Q: What does r2SCAN+rVV10 give for tetragonal TlAc₂CaN (P4/mmm, No. 123)?
A: The volume per atom is 28.2 A^3/atom.

Task: estimate the DFT-r2SCAN result for triclinic K₂CuCr₂O₈·2H₂O (P1̄, No. 2).
Answer: volume per atom 12.1 A^3/atom

Q: What does DFT-r2SCAN give for orthorhombic AlCuSc₂ (Amm2, No. 38)?
A: The volume per atom is 19.0 A^3/atom.

Q: What does r2SCAN+rVV10 give for PrYbSe3 (Cmcm)?
A: The volume per atom is 26.4 A^3/atom.
Experiment gives PrYbSe3 (Cmcm) a volume of 25.86 Å³/atom (diffraction).

Q: What does DFT-r2SCAN give for cubic Pd₂Ni₆N (Fm3̄m, No. 225)?
A: The volume per atom is 11.1 A^3/atom.

Task: estimate the DFT-r2SCAN result for tetragonal Sc₂Y₉La (P4/mmm, No. 123).
Answer: volume per atom 32.4 A^3/atom

Task: estimate the DFT-r2SCAN result for tetragonal NbTiCu₆S₈ (P4̄m2, No. 115).
Answer: volume per atom 20.5 A^3/atom

Q: What does DFT-r2SCAN give for tetragonal PdCaSi₃ (I4mm, No. 107)?
A: The volume per atom is 17.6 A^3/atom.

Task: estimate the DFT-r2SCAN result for orthorhombic TaAcSr₂N₄ (Pmn2₁, No. 31).
Answer: volume per atom 20.2 A^3/atom

Task: estimate the DFT-r2SCAN result for orthorhombic Sn₃ZnV₁₂ (Pmmm, No. 47).
Answer: volume per atom 15.4 A^3/atom

Q: What does DFT-r2SCAN give for orthorhombic NiLiP (Pnma, No. 62)?
A: The volume per atom is 12.3 A^3/atom.

Task: estimate the r2SCAN+rVV10 result for trigonal BiY₃P₂ (P3̄m1, No. 164).
Answer: volume per atom 25.2 A^3/atom

Task: estimate the DFT-r2SCAN result for orthorhombic Al₅Ag₄Ca₂ (Fmmm, No. 69).
Answer: volume per atom 20.3 A^3/atom

Q: What does r2SCAN+rVV10 give for La2SnAs4 (P-4m2)?
A: The volume per atom is 26.1 A^3/atom.

Q: What does DFT-r2SCAN give for monoclinic CsO₂ (C2/m, No. 12)?
A: The volume per atom is 23.5 A^3/atom.
As measured, CsO2 (I4/mmm) has a volume of 24.55 Å³/atom (diffraction).

Q: What does DFT-r2SCAN give for monoclinic ZnMgBa (C2/m, No. 12)?
A: The volume per atom is 32.1 A^3/atom.

Q: What does DFT-r2SCAN give for HfCrB2 (Amm2)?
A: The volume per atom is 10.5 A^3/atom.

Task: estimate the DFT-r2SCAN result for AgAuF6 (P312).
Answer: volume per atom 14.7 A^3/atom

Q: What does r2SCAN+rVV10 give for Tl4La3PuS8 (R-3m)?
A: The volume per atom is 28.4 A^3/atom.

Task: estimate the DFT-r2SCAN result for orthorhombic SiO₂ (Cmcm, No. 63).
Answer: volume per atom 17.7 A^3/atom
Measurements on SiO2 (P3121) find a volume of 12.56 Å³/atom (diffraction).

Q: What does r2SCAN+rVV10 give for tetragonal CO₂ (P4₂/mnm, No. 136)?
A: The volume per atom is 13.5 A^3/atom.
When CO2 (Pa-3) is measured, the volume is 14.82 Å³/atom (150 K, diffraction).

Q: What does DFT-r2SCAN give for hexagonal Ru₂Ba₅O₉Cl₂ (P6₃/mmc, No. 194)?
A: The volume per atom is 20.5 A^3/atom.
Experimentally, it has a volume of 20.60 Å³/atom (diffraction).

Task: estimate the DFT-r2SCAN result for rhombohedral TaBiCa₂O₆ (R3̄, No. 148).
Answer: volume per atom 14.1 A^3/atom

Q: What does DFT-r2SCAN give for hexagonal BiTi₂As (P6₃/mmc, No. 194)?
A: The volume per atom is 19.9 A^3/atom.